DFT results

Compound; Space group; System; Theory; Volume [Å³/atom]; lab value
Sr5Se4Te; Immm, #71; under uniaxial strain of +3.6% in the [001] direction; optB88-vdW; 32.5; -
ZnCd2CaTe4; R3m, #160; -; LDA; 33.6; -
Zn2SiGeSe6; R3, #146; under uniaxial strain of +1.5% in the [0001] direction; LDA; 21.4; -
AlFe2Ti; Fm-3m, #225; -; WC; 12.1; -
Ca2SrBaS8; P2, #3; -; optB88-vdW; 25.4; -
L12 Ir3Sc; Pm-3m, #221; -; mBEEF; 14.6; -
Sn2Ge5Si; P3m1, #156; under uniaxial strain of +1.5% in the [0001] direction; PBEsol; 25.6; -
PdNiTi4; P4/mmm, #123; -; PET-OMat-S (machine-learned potential); 15.4; -
wolfram (W); Pm-3n, #223; biaxially strained by -0.75% in the (001) plane; PET-OMat-S (machine-learned potential); 16.2; unstrained W (Pm-3n): volume = 16.42 Å³/atom (diffraction)
Cu2PtHf3; P4/mmm, #123; -; r2SCAN; 17.2; -
MgAcSnBr; R-3m; -; HSE06+D3(BJ); 31.2; -
AlGa2Ca4; R-3m, #166; -; r2SCAN; 27.8; -
BiEr2Te; R-3m, #166; -; PBEsol; 30.5; -
K2N3Br; P4/mbm, #127; -; HSE06; 22.2; -
Ti2ZrYP2; I4mm, #107; -; PET-OMat-S (machine-learned potential); 17.7; -
MoVZr; P3m1, #156; -; PBEsol; 16.5; -